Calculated properties

| formula | symmetry | system | functional | remark | result | measured |
|---|---|---|---|---|---|---|
| ordered BaMg<sub>0.125</sub>Zn<sub>0.875</sub>AsF | I-4m2 | - | r2SCANh | - | calculated bandgap energy 1.34 eV | - |
| Y<sub>2</sub>InGaGe | Pmc2<sub>1</sub> | - | DFT (r2SCAN) | - | modulus of elasticity in shear 52 GPa; Young's modulus E 127 GPa | - |
| AgCd<sub>15</sub>Be<sub>8</sub>O<sub>24</sub> | P1 | - | DFT (r2SCAN) | - | modulus of elasticity in shear 42 GPa; Young's modulus E 114 GPa | - |
| orthorhombic lithium gallium diselenide | - | - | r2SCAN+rVV10 | - | volume 23.1 A^3/atom | volume 22.98 Å³/atom (diffraction) |
| Ag<sub>8</sub>Cd<sub>15</sub>PdAl<sub>8</sub>O<sub>32</sub> | I-4 | NSP calculation | DFT (r2SCAN) | - | volume 13.8 A^3/atom | - |
| BiInO3 | Pna21 | neutral O vacancy, O-rich | DFT (r2SCAN) | - | ΔE<sub>f</sub> 3.97 eV | - |
| Zr3Ti2Ga3 | P63/mcm | (10-10) surface, slab: large | DFT (r2SCAN) | - | ΔE_H* (r2SCAN) -1.351 eV | - |
| TiS3 | P21/m | - | HSE06+D3 | - | ΔE<sub>f</sub> -1.15 eV/atom | - |
| strontium yttrate | Pnma | - | hybrid DFT (HSE06) | - | calculated bandgap energy 5.30 eV | band gap 6.1 eV (vacuum-ultraviolet reflectance) |
| La<sub>2</sub>Ir<sub>3</sub>Pb<sub>5</sub>(101) surface | Ibam | - | DFT (r2SCAN) | on (101), O next to La, H to Ir | r2SCAN energy of H<sub>2</sub>O fragments coadsorbed on neighboring sites -1.33 eV | - |
| Sc<sub>4</sub>Sb<sub>3</sub>Se | Cmmm | - | DFT-PBEsol | - | ΔE<sub>f</sub> -1.16 eV/atom | - |
| BiMnVO<sub>5</sub>(100) surface | P-1 | - | the study of adsorption in HSE06+D4 (starting from r2SCAN's structures) | - | energy of adsorption of OH from the D4-corrected HSE06 hybrid functional 0.49 eV | - |